compound	space group	system	functional	volume [Å³ per atom]	experiment
PtPdNi$_{2}$Si$_{4}$	Pm	under biaxial strain of -2% in the (100) plane	DFT-PBE	13.4	-
Li5CdAg6Sn4	Fmm2	-	CHGNet 0.3.0 (machine-learned potential)	18.8	-
NiCuIn$_{4}$	I422	-	MACE-MPA-0 (machine-learned potential)	19.4	-
NaCuS	P4/nmm	under biaxial strain of +3% in the (001) plane	PET-MAD-S 1.6 (machine-learned potential)	17.2	-
Nb2CoC2	P4/mbm	-	DFT-PBE	10.7	-
Hf$_{2}$WSiC$_{4}$	P3m1	at a pressure of 4 GPa	PET-OMAD-S (machine-learned potential)	13.3	-
TaNb$_{6}$N$_{7}$	R-3	-	DFT-r2SCAN	10.8	-
In2GaPAs2	P-4m2	+1% biaxial strain in the (001) plane	PET-MAD-S 1.6+D3(BJ) (machine-learned potential)	25.4	-
HfSiC$_{2}$	P6$_{3}$mc	-	DFT-r2SCAN	13.1	-
zinc-blende cadmium(II) telluride	-	under biaxial strain of +0.5% in the (110) plane	DFT-PBEsol	34.4	unstrained CdTe (F-43m): volume = 34.01 Å³/atom (diffraction)
SnSi$_{2}$O$_{6}$	C2	[100] axis strained uniaxially by -0.5%	DFT-PBE	14.8	-
CoNi$_{3}$Si$_{8}$	Pm-3m	under biaxial strain of -0.5% in the (111) plane	PET-OMat-S (machine-learned potential)	13.0	-
HfTiZr$_{2}$S$_{8}$	C222	under biaxial strain of -1.5% in the (100) plane	DFT-PBE	22.9	-
Ti$_{2}$HfO$_{5}$	Cm	under biaxial strain of -2.4% in the (001) plane	MACE-MPA-0 (machine-learned potential)	11.9	-
AuGaBi$_{2}$	P4/mmm	-	DFT-PBEsol	23.7	-
In$_{7}$NP$_{3}$As$_{3}$	Imm2	under biaxial strain of -0.75% in the (001) plane	DFT-PBEsol	24.7	-
GeSi$_{3}$	R3m	[0001] axis strained uniaxially by +1.2%	Tersoff (force field)	20.8	-
LaIr$_{3}$Si$_{2}$	P6/mmm	-	DFT-r2SCAN	16.8	-
Pb$_{2}$SSe	P4/mmm	-	DFT-PBEsol	27.1	-
PbCr$_{3}$O$_{4}$F$_{6}$	Fm-3m	-	PBE+U	10.4	-
ScInN$_{2}$	R-3m	under biaxial strain of -2% in the (10-10) plane	DFT-PBE	11.9	-
K$_{2}$CuGaF$_{6}$	Fm-3m	at a pressure of 3 GPa	DFT-PBEsol	13.1	-
cadmium(II) fluoride	P4$_{2}$/mnm	-	PBE+D4	15.9	CdF2 (Fm-3m): volume = 13.03 Å³/atom (diffraction)
bct elemental tin	I4/mmm	-	PBE+D3(BJ)	26.5	volume = 29.51 Å³/atom (diffraction)
MoNi	R-3m	-	r2SCAN+rVV10	13.1	-
SnSi$_{3}$C$_{4}$	P-43m	[111] axis strained uniaxially by -1.2%	PBE+D3	11.6	-
MgZnO2	P3m1	+3% biaxial strain in the (0001) plane	PET-MAD-S 1.6 (machine-learned potential)	12.3	-
tetragonal perovskite strontium tin oxide	-	-	DFT-PBE	13.7	SrSnO3 (Pnma): volume = 13.07 Å³/atom (diffraction)
Li3Mn2NiO6	C2/m	-	PBE+U	9.1	-
SrCo$_{2}$P$_{2}$O$_{8}$	P-1	-	PBE+U	14.1	-
InGaAlP$_{3}$	Imm2	under biaxial strain of +1% in the (001) plane	PET-OMAD-S (machine-learned potential)	22.1	-
WZ gallium(III) arsenide	-	-	PBE+D3(BJ)	23.1	GaAs (F-43m): volume = 22.59 Å³/atom (diffraction)